| compound | symmetry | system | functional | result | expt. |
|---|---|---|---|---|---|
| CsAl2SbTe2 | P-4m2 | - | evGW0 | calculated electronic band gap 2.43 eV | - |
| ScAlO3 perovskite | - | - | r²SCAN+rVV10 | K0 233 GPa | bulk modulus = 218 GPa (isothermal equation of state from diffraction to 5.2 GPa) |
| Au3GaAl8 | I4/mmm | - | DFT (r2SCAN) | crystallographic density Dx 6.72 g/cm³; formation energy ΔEcp relative to the most competing phases -6 meV per atom; cohesive energy of the solid 3.86 eV per atom; density of states at the Fermi energy 0.22 per eV per atom | - |
| Ni6GeB2 | Immm | (101) surface plane, nonmagnetic calculation | DFT (r2SCAN) | surface energy γ 2.03 J/m² | - |
| RbCa7W7ReO32 | P-4 | - | r²SCANh | crystallographic density Dx 6.04 g/cm³; formation energy ΔEcp relative to the most competing phases 39 meV per atom | - |
| KNa3 | P63/mmc | - | DFT (r2SCAN) | crystallographic density Dx 0.96 g/cm³; formation energy ΔEcp relative to the most competing phases 24 meV per atom; cohesive energy of the solid 1.00 eV per atom; density of states at the Fermi energy 0.53 per eV per atom | - |
| Pd4Sb | C2/m | (40-3) surface plane | DFT (r2SCAN) | surface energy γ 1.18 J/m² | - |
| Ti5O(AsO4)6 | R-3 | neutral oxygen vacancy | hybrid DFT (HSE06) | change in net magnetic moment per vacancy 0.00 μ_B | - |
| B1 MgO | - | - | TDDFT on the F centre (PBE0, in an embedded cluster) | TDDFT ⟨E_abs⟩ of the F center 5.39 eV; F-centre excitation energy (lowest band component, TD-DFT) 5.39 eV; F-centre absorption band splitting by time-dependent density functional theory 0.00 eV | - |
| Sr3Ir2O9 | R-3 | - | DFT (r2SCAN) | rigidity modulus 19.8 GPa; modulus of elasticity in tension 54.8 GPa | - |
| FeTaO4 | P2/c | - | r²SCAN+U | maximum on-site magnetic moment 4.02 μ_B; saturation magnetization 0.00 T; magnetic energy difference ΔE = E_other − EFM (lowest-energy other order) -16 meV per magnetic atom | FeTaO4 (P42/mnm): ordered moment = 2.96 μB (for Fe, 77 K) |
| Bi2(SO4)2(S2O3) | Cc | - | DFT (r2SCAN) | crystallographic density Dx 4.84 g/cm³; formation energy ΔEcp relative to the most competing phases 35 meV per atom; cohesive energy of the solid 4.12 eV per atom | - |
| Sc2Zr3CoNi4Sn5 | C2 | (20-1) surface plane | DFT (r2SCAN) | surface energy γ 1.70 J/m² | - |
| alpha-Cu(NO3)2 | - | - | r²SCAN+U | maximum on-site magnetic moment 0.70 μ_B; saturation magnetization 0.00 T; magnetic energy difference ΔE = E_other − EFM (lowest-energy other order) -13 meV per magnetic atom | - |
| Ag3As2O7 | P21/c | (10-1) surface | DFT (r2SCAN) | surface energy γ 0.30 J/m² | - |
| CsY2Si2Te2 | P-3m1 | (01-11) surface plane | DFT (r2SCAN) | surface energy γ 0.38 J/m² | - |
| La2AlRhO6 | P21/c | - | DFT (r2SCAN) | formation enthalpy -2.99 eV per atom | - |
| Pt3In2P2 | R-3m | - | r²SCAN+rVV10 | formation enthalpy -0.43 eV per atom | - |
| Hf3SnO8 | Pmmm | - | DFT (r2SCAN) | crystallographic density Dx 8.69 g/cm³; formation energy ΔEcp relative to the most competing phases 33 meV per atom; cohesive energy of the solid 7.04 eV per atom | - |
| Gd15CuO24 | R-3 | - | DFT (r2SCAN) | calculated electronic band gap 1.31 eV | - |
| Mg2Pt3O8 | R-3m | - | DFT (r2SCAN) | crystallographic density Dx 8.29 g/cm³; formation energy ΔEcp relative to the most competing phases 29 meV per atom; cohesive energy of the solid 4.67 eV per atom | - |
| Sb16Se21S3 | P-1 | (001) surface plane | r²SCAN+rVV10 | surface energy γ 0.21 J/m² | - |
| MgHg2Se2S | Cmc21 | - | a search for surface states (r²SCAN+rVV10) | semilocal-DFT surface bandgap 0.76 eV | - |
| Mg(OH)F | P-3m1 | (0001) surface, against: CdTe | r²SCAN+rVV10 | semilocal ionisation potential IP = E_vac − EV 8.74 eV; semi-local DFT electron affinity (EA) 2.84 eV | - |
| scheelite-type LuVO4 | I41/a | - | DFT (r2SCAN) | rigidity modulus 67 GPa; modulus of elasticity in tension 177 GPa | - |
| MgBe2S3 | Cmc21 | (110) surface plane | r²SCAN+rVV10 | surface energy γ 0.70 J/m² | - |
| W3MoSe2S6 | P63/mmc | - | r²SCAN+rVV10 | formation enthalpy -0.86 eV per atom | - |
| La6MgAl3AsSe13 | P3 | - | DFT (r2SCAN) | crystallographic density Dx 5.34 g/cm³; formation energy ΔEcp relative to the most competing phases 52 meV per atom; cohesive energy of the solid 4.82 eV per atom | - |
| Ag5Ga4Te9 | C2 | - | DFT (r2SCAN) | formation enthalpy -0.29 eV per atom | - |
| Y2C2Sb | C2/m | (11-2) surface plane | r²SCAN+rVV10 | surface energy γ 0.71 J/m² | - |
| CuMg16Hg16S32 | P2 | nonmagnetic calculation | DFT (r2SCAN) | average volume per atom 24.2 A^3/atom | - |
| Ga2SbAs | I-42d | interstitial H | r²SCAN+rVV10 | H binding energy (one added atom) -1.67 eV; relaxation volume Ω_rel of an interstitial hydrogen atom 17.2 Å^3; net cell magnetic moment change ΔM for one added H atom 0.00 μ_B | - |